crystal  symmetry  system  theory  remark  result  measured
tantalum niobium selenide (TaNbSe5)  Imma  -  MACE-MPA-0 (machine-learned potential)  -  mean atomic volume 28.3 Å³/atom  -
Sn2SSe  Pmn21  at 4 GPa  r2SCAN+rVV10  without LO-TO splitting  highest optical phonon frequency at Γ 268 cm^-1  -
yttrium gallium nitride (YGaN2)  P3m1  on the lattice of InGaN2  PBEsol  -  average nearest-neighbour interatomic distance 1.972 Å; average distance from the Y site to its 4 nearest neighbors 2.145 Å  -
manganese telluride (MnTe)  P63/mmc  at 1 GPa  LDA  doubtful  density of states within about 0.2 eV of the Fermi energy 0.295 states/eV per atom  -
intermetallic Cu2NiSn  Cmcm  -0.5% biaxial strain in the (001) plane  PET-OMat-S (machine-learned potential)  -  mean atomic volume 13.8 Å³/atom  unstrained Cu2NiSn (Fm-3m): volume 13.26 Å³/atom (diffraction)
tin lead silicide (Sn2PbSi)  Pmm2  +1.5% biaxial strain in the (001) plane, other dimensions held  PBE  -  average nearest-neighbour interatomic distance 2.777 Å; minimum first-shell distance around Si 2.719 Å; longest center-to-vertex distance in the Si coordination polyhedron 2.783 Å  -
intermetallic PdNi  R-3m  +1% biaxial strain in the (0001) plane  MEAM (force field)  -  mean atomic volume 13.3 Å³/atom  -
Cd2AsCl  R3m  +1.6% biaxial strain in the (0001) plane  PBEsol  without LO-TO splitting  highest optical phonon frequency at Γ 200 cm^-1  -
barium iron tin oxide (Ba2FeSnO6)  Pmmm  -  PET-OMat-S (machine-learned potential)  doubtful  compression modulus 121 GPa  -
zirconium titanium sulfide (ZrTiS4)  P-4m2  at 16 GPa  HSE06+D3(BJ)  -  calculated energy gap 0.55 eV  -
magnesium manganese selenide (MgMn2Se4)  Fd-3m  spins alternating (001) planes  LDA  -  net magnetization 0.00 μB/atom  -
Hf6CN5  C2/m  -  r2SCAN  -  calculated energy gap 0.00 eV  -